Calculations on trigonal Co2MnO10Zn7 [P3m1, No. 156] with r2SCAN yield a highest spin magnetic moment among all atomic sites of 4.420 Bohr magnetons.
Calculations on rhombohedral CdCo4Fe2Si [R-3m, No. 166] (in the Fe2Co4ZnSi lattice) with PBEsol yield a highest spin magnetic moment among all atomic sites of 2.682 Bohr magnetons.
With PBE+U, we obtain for monoclinic Cr2HfO5 [C2/c, No. 15] a highest spin magnetic moment among all atomic sites of 2.960 Bohr magnetons.
Calculations on orthorhombic MnNiTe4Zn2 [Pmm2, No. 25] ((001) plane strained biaxially by -2%) with PBE (remark: doubtful) yield a highest spin magnetic moment among all atomic sites of 3.998 Bohr magnetons, a strain energy per atom of 2.188 meV per atom and an average of the two in-plane principal stresses (tension taken as positive) of -0.633 GPa.
In experiments on unstrained NiSb2O6 (P42/mnm), the ordered moment is 1.6 μB (for Ni, 1.5 K, neutron powder diffraction). Calculations on NiSb2O6 [P-31m] (on the lattice of NiAs2O6) with PBE yield a highest spin magnetic moment among all atomic sites of 1.604 Bohr magnetons.
Calculations on rhombohedral LiNi6Si4 [R-3m, No. 166] with PBE yield a highest spin magnetic moment among all atomic sites of 0.000 Bohr magnetons.
With PBE, we obtain for hexagonal Ge3LaV [P6_3/mmc, No. 194] a highest spin magnetic moment among all atomic sites of 0.000 Bohr magnetons.
With PBE, we obtain for G-phase Co16Ge7Ta6 a highest spin magnetic moment among all atomic sites of 0.000 Bohr magnetons.
As measured, O4PV (Cmcm) has an ordered moment of 0.8 μB (for V, at 2 K, by neutron diffraction, on a powder). Calculations on orthorhombic O4PV [Cmcm, No. 63] (AFM, alternating (001) planes) with PBE yield a highest spin magnetic moment among all atomic sites of 2.058 Bohr magnetons and a ΔE with respect to the FM-initialized state of -29.54 meV per V atom.
With PBE+U, we obtain for orthorhombic AlMgMnO4 [Imma, No. 74] a highest spin magnetic moment among all atomic sites of 3.840 Bohr magnetons.
Calculations on rhombohedral Co2O8Sn3 [R-3m, No. 166] with r2SCAN yield a highest spin magnetic moment among all atomic sites of 2.610 Bohr magnetons.
Measurements on FeLaO3 (orthorhombic perovskite, Pnma) find an ordered moment of 4.6 μB (for Fe). With HSE06, we obtain for rhombohedral FeLaO3 [R-3c, No. 167] a highest spin magnetic moment among all atomic sites of 4.244 Bohr magnetons.
With PBE, we obtain for orthorhombic CaMnO4Sn [Imma, No. 74] a highest spin magnetic moment among all atomic sites of 4.434 Bohr magnetons.
With r2SCAN, we obtain for Hg3Fe4O6F6 [I-42m] a highest spin magnetic moment among all atomic sites of 3.840 Bohr magnetons.
With PBE, we obtain for orthorhombic FeReZr [Amm2, No. 38] a highest spin magnetic moment among all atomic sites of 1.940 Bohr magnetons.
Calculations on a two-dimensional structure of Br6CdNi2 with HSE06 yield a highest spin magnetic moment among all atomic sites of 1.578 Bohr magnetons.
Experimentally, unstrained Ga4Mn (cubic PtHg4 type, Im-3m) has an ordered moment of 0.8 μB (for Mn, 1.5 K, neutron powder diffraction). Calculations on cubic Ga4Mn [Im-3m, No. 229] ((001) plane strained biaxially by -1.2%) with PBEsol yield a highest spin magnetic moment among all atomic sites of 0.980 Bohr magnetons and an average of the two in-plane principal stresses (tension taken as positive) of -2.531 GPa.
Calculations on a two-dimensional structure of CrIO with r2SCAN (remark: not the ground state) yield a highest spin magnetic moment among all atomic sites of 2.477 Bohr magnetons.
Calculations on monoclinic Li3Ni3O8Si [P2/m, No. 10] with r2SCAN yield a highest spin magnetic moment among all atomic sites of 0.910 Bohr magnetons.
Experimentally, MnPS3 (C2/m) has an ordered moment of 4.43 μB (for Mn, by neutron diffraction). With rev-vdW-DF2, we obtain for monoclinic MnPS3 [C2/m, No. 12] a highest spin magnetic moment among all atomic sites of 4.156 Bohr magnetons.
Measurements on unstrained CrNaS2 (R-3m) find an ordered moment of 2.48 μB (for Cr, powder neutron diffraction). Calculations on O3-type CrNaS2 ((0001) plane strained biaxially by -3%) with B3LYP yield a highest spin magnetic moment among all atomic sites of 2.995 Bohr magnetons.
With PBE, we obtain for LaCo9Si4 [I4/mcm] a highest spin magnetic moment among all atomic sites of 0.940 Bohr magnetons.
Measurements on Br2Co (P-3m1) find an ordered moment of 2.8 μB (for Co, neutron diffraction). With rev-vdW-DF2, we obtain for monoclinic Br2Co [C2/m, No. 12] a highest spin magnetic moment among all atomic sites of 2.246 Bohr magnetons.
With r2SCAN, we obtain for CaFeF5 [P21/c] a highest spin magnetic moment among all atomic sites of 4.280 Bohr magnetons.